{"compound": "rock-salt AgBr", "space_group": "Fm-3m", "experimental value": "volume 24.07 Å³/atom (diffraction)", "method": "PBE+D3", "volume [Å³/atom]": 23.5}
{"compound": "MnSn2", "space_group": "I4/mcm", "experimental value": "a = 6.659, c = 5.447 Å (C16)", "method": "r²SCAN", "lattice constant a [Å]": 6.733, "lattice constant c [Å]": 5.577}
{"compound": "AlOCl", "space_group": "Pmmn", "experimental value": "a = 3.61, b = 3.62, c = 7.67 Å (diffraction, on the paper's own axes)", "method": "HSE", "lattice constant b [Å]": 3.624, "lattice constant c [Å]": 8.906}
{"compound": "B27 FeB", "experimental value": "saturation moment per atom 0.56 μB (extrapolated to 0 K)", "method": "r2SCAN+rVV10", "remark": "in its own antiferromagnetic order", "net moment [μB/atom]": 0.00}